Calculated properties

CHGNet 0.3.0 (machine-learned potential) predicts that C40 TiSi2 [P6222] (at 4.5 GPa) has a volume of 14 Å3/atom. As measured, TiSi2 (Fddd) at ambient pressure has a volume of 14.14 Å³/atom (diffraction).
WC gives Al4Co3Pt [P4/mmm] a reflectivity at 589 nm of 47.17 %, a n(589 nm) of 2.631, an extinction coefficient at 589 nm of 2.595, a n(193 nm) of 2.181 and an extinction coefficient at 193 nm of 2.321.
PBE0-1/3 gives wurtzite BP [P63mc] a calculated energy gap of 2.9 eV. Experimentally, BP (F-43m) has a band gap of 2.0 eV (298 K).
r2SCAN+D3(BJ) predicts that SbOBr [P4/nmm] has a direction-averaged hole mass mh (harmonic mean) of 0.727 m_0.